Calculated properties

With PET-MAD-S 1.6 (machine-learned potential), we obtain for In4Rh [P4/mmm] a volume of 24 Å³ per atom.
With PBEsol, we obtain for Al2Ti [Pmmn] a volume of 16 Å³ per atom. As measured, Al2Ti (Cmmm) has a volume of 16.09 Å³/atom (diffraction).
Calculations on As2Sb2Te2Se [P21/m] with rVV10 yield a volume of 29 Å³ per atom.
With r2SCAN, we obtain for ZnY3N [Cmcm] a volume of 21 Å³ per atom.
With PBEsol, we obtain for Ti2Ag2Sc2Se7S [Cm] a volume of 23 Å³ per atom.
With r2SCAN, we obtain for SnCu2Te3 [Imm2] a volume of 29 Å³ per atom.
Calculations on HfBaAsPO8 [Cm] with PBEsol yield a volume of 15 Å³ per atom.
With AM05, we obtain for LiMgCl2Br [P21/m] a volume of 23 Å³ per atom.
With PET-OMat-S (machine-learned potential), we obtain for PbAgPr [P63mc] (remark: not the ground state) a volume of 27 Å³ per atom.
With r2SCAN, we obtain for InZnY2 [P4/mmm] a volume of 24 Å³ per atom.
Calculations on CrPS4 [C2/m] with rVV10 yield a volume of 21 Å³ per atom. Experiment gives CrPS4 (C2) a volume of 20.16 Å³/atom (diffraction).
With PET-OMAD-S (machine-learned potential), we obtain for Ga2AlInAs2Sb2 [C2/m] a volume of 28 Å³ per atom.
Calculations on In4Rh3La [Im-3m] with BEEF-vdW yield a volume of 21 Å³ per atom.
Calculations on Ga2Cd2ZnLa2 [Cm] with PBEsol yield a volume of 23 Å³ per atom.
Calculations on ScNi2Al [Fm-3m] with r2SCAN+rVV10 yield a volume of 13 Å³ per atom.
With PBEsol, we obtain for Co5Ni4Ag3 [Cm] a volume of 12 Å³ per atom.
Calculations on MnBaP2Se8 [P-3] with PBEsol yield a volume of 24 Å³ per atom.
With PET-MAD-S 1.6 (machine-learned potential), we obtain for AlMg2Ca3 [P4/mmm] a volume of 30 Å³ per atom.
With HSE06, we obtain for ordered Zn0.25Cd0.75O2 [R-3] a volume of 12 Å³ per atom.
With HSE06, we obtain for Bi2ZnBa2 [Ibam] a volume of 38 Å³ per atom. Experimentally, Bi2ZnBa2 (Ibam) has a volume of 36.96 Å³/atom (200 K, diffraction).
With PBEsol, we obtain for Fe5Sb2As2 [Imm2] a volume of 15 Å³ per atom.
With HSE06, we obtain for AlSiCN [P3m1] a volume of 10 Å³ per atom.
With r2SCAN, we obtain for Lu2ScLaS6 [Pmn21] a volume of 23 Å³ per atom.
With HSE06, we obtain for Ga3Al3S6Te2Se [Cm] a volume of 24 Å³ per atom.